According to HSE, magnesium hafnate (MgHfO3) (space group R-3) has a theoretical band gap of 6.77 eV.
At the r²SCAN level, Sr2AuBi (space group Fm-3m) shows a theoretical band gap of 0.68 eV.
As measured, LaCoO3 (rhombohedral distorted perovskite, R-3c) has a band gap of 0.6 eV. At the r2SCANh level, lanthanum cobaltite (LaCoO3) (space group C2/c) shows a theoretical band gap of 1.78 eV.
According to r²SCAN, Al4GeO8 (space group C2/m) has a theoretical band gap of 4.80 eV.
At the HSE level, Al2As3In (space group Cc) shows a theoretical band gap of 2.04 eV.
According to GW (G0W0 from r2SCAN), lithium scandate (LiScO2) (space group I4_1/amd) has a theoretical band gap of 6.78 eV.
According to HSE, calcium sulfate (CaSO4) (space group P6_222) has a theoretical band gap of 7.60 eV.
According to r²SCAN, Ti3TaAl2C2 (space group P3m1) has a theoretical band gap of 0.00 eV.
At the r²SCAN level, C5Ca4Ni2Rh (space group C2/m) shows a theoretical band gap of 0.00 eV.
As measured, SrAl2O4 (P21) has a band gap of 6.5 eV. At the evGW0 level, strontium aluminate (SrAl2O4) (space group P2_1) shows a theoretical band gap of 7.67 eV.
At the r²SCAN level, Ru2Si2Sm (space group I4/mmm) (remark: 4f levels left out) shows a theoretical band gap of 0.00 eV.
Experiment gives Sr3SbN (Pm-3m) a band gap of 1.15 eV (powder, diffuse reflectance). According to HSE, antiperovskite Sr3SbN (space group Pm-3m) has a theoretical band gap of 0.97 eV.
At the r²SCAN level, CaNaO4V (space group Cmcm) shows a theoretical band gap of 4.09 eV.
According to r²SCAN, N3Sc2Zr (space group P-3m1) has a theoretical band gap of 0.00 eV.
As measured, Sr3SiO (Pnma) has an optical gap of 0.84 eV (from a Tauc plot for a direct gap, at room temperature, by diffuse reflectance, on a pressed powder). According to HSE, Sr3SiO (space group Pnma) has a theoretical band gap of 0.70 eV.
According to DD-RSH-CAM with spin-orbit coupling, LuO6SbSn (space group P312) has a theoretical band gap of 3.81 eV.